Compound & Space group & Case & Method & Remark & Result & experimental value \\
\hline
ZrReSe₄ & P-1, #2 & neutral vacant rhenium site, 36-atom host supercell & HSE06+D3(BJ) & - & average DOS within approximately ±0.4 eV of the Fermi level 0.295 states/eV per atom & - \\
SnGeSi₄ & P3m1, #156 & neutral vacant silicon site (site 7 of 8), 36-atom host supercell, chemical potentials taken from the elemental phases & GGA-PBEsol & - & energy of formation 0.96 eV & - \\
Ba₂Pt₂Ga₂SnPbGe₂ & C2, #5 & - & TM & - & average DOS within approximately ±0.4 eV of the Fermi level 0.381 states/eV per atom & - \\
Ti₄Nb₃Pt₂ & P-3m1, #164 & - & HSE06 & - & average DOS within approximately ±0.4 eV of the Fermi level 0.489 states/eV per atom & - \\
CdAs₂ & I4₁22, #98 & nickel incorporated on the arsenic sublattice, 1 in every 16 substituted & GGA-PBEsol & - & calculated HOMO-LUMO gap 0.000 eV & - \\
Ti2WIn & P4/mmm & neutral Ti-on-In antisite, 32-atom cell & TM & - & average DOS within approximately ±0.4 eV of the Fermi level 0.791 states/eV per atom & - \\
Hf₂TiVO₈ & Pmmm, #47 & neutral antisite titanium on the hafnium sublattice (site 2 of 2), 36-atom host supercell, chemical potentials taken from the elemental phases & r²SCAN & doubtful & energy of formation 1.36 eV & - \\
Nb₅B₂P & I4/mcm, #140 & selenium incorporated on the phosphorus sublattice, with 25% selenium & vdW-DF-cx & - & average DOS within approximately ±0.4 eV of the Fermi level 0.315 states/eV per atom & - \\
V₂W₂BC₃ & Cm, #8 & - & rMS-RPBEl & doubtful: it includes the strain energy of another functional's geometry & ΔH_mix relative to VWB₂ (Amm2) and VWC₂ (Amm2) 328.6 meV per atom & - \\
CaIrFeGe₂ & I-4m2, #119 & - & PET-OMat-S (machine-learned potential) & - & mean atomic volume 17.6 Å³ per atom & - \\
As & P-3m1, #164 & isolated sheet, 1L & r2SCAN+D3(BJ) & - & mean nearest-neighbor separation 2.472 Å; vertical distance between the top and bottom atoms 1.371 Å; unit cell dimension a 3.563 Å & - \\
Ni₇Al & I4/mmm, #139 & (100) facet, 8.7 Å slab & r2SCAN+rVV10 & - & work function φ 4.89 eV & - \\
La₃FeAl₃Si₂ & P31m, #157 & neutral vacant aluminum site, 27-atom host supercell, chemical potentials taken from the elemental phases & MACE-MPA-0 (machine-learned potential) & - & energy of formation 1.73 eV & - \\
CaZn₂GaAl & I-4m2, #119 & - & PET-OMat-S (machine-learned potential) & - & bulk modulus B_0 57 GPa & - \\
CaScSe2 & R-3m & (10-10) surface, 3.4 Å film & r2SCAN+SOC & doubtful: it includes the strain energy of another functional's geometry & surface energy 0.96 J m-2 & - \\
Li₃TbBi₂ & P-3m1, #164 & - & GGA-PBEsol & - & unit cell dimension a 4.625 Å; c-axis length 7.201 Å; calculated density 7.441 g cm⁻³; mean nearest-neighbor separation 2.862 Å; minimum interatomic distance 2.770 Å & a = 4.617, c = 7.309 Å (200 K, diffraction) \\
RuRh2Al3 & P4/mmm & neutral H interstitial, 24-atom cell, from the pure elements & HSE06 & doubtful: it includes the strain energy of another functional's geometry & energy of formation 0.35 eV & - \\
La₂Pd₄Sn₃Ge & C222, #21 & magnesium incorporated on the tin sublattice (4-fold site), 1 in every 9 substituted & BEEF-vdW & - & average DOS within approximately ±0.4 eV of the Fermi level 0.602 states/eV per atom & - \\
VNbO₄ & I4₁/a, #88 & (001) facet, 7.6 Å slab & WC & doubtful: it includes the strain energy of another functional's geometry & surface energy 0.76 J m-2 & - \\
ZrRu₂Sn & P4/mmm, #123 & neutral antisite zirconium on the ruthenium sublattice, 32-atom host supercell, chemical potentials taken from the elemental phases & HSE06 & doubtful: it includes the strain energy of another functional's geometry & energy of formation 2.69 eV & - \\
AmCl₃ & P6₃/m, #176 & (0001) facet, 8.2 Å slab & GGA-PBEsol & - & mean nearest-neighbor separation 2.686 Å; height difference between the highest and lowest nuclei in the film 6.828 Å; minimum interatomic distance 2.662 Å & - \\
Ge2Sb2SeTe4 & Cm & (010) surface, 11.8 Å film & r²SCAN & - & mean nearest-neighbor separation 2.701 Å; height difference between the highest and lowest nuclei in the film 9.570 Å; minimum interatomic distance 2.543 Å & - \\
Zn6Se5Te & P31m & - & r²SCAN & - & ΔE_f -0.79 eV/atom & - \\
Ca₃GeN & Pm-3m, #221 & lead incorporated on the germanium sublattice, 1 in every 8 substituted & r²SCAN & - & substitution energy -0.31 eV & - \\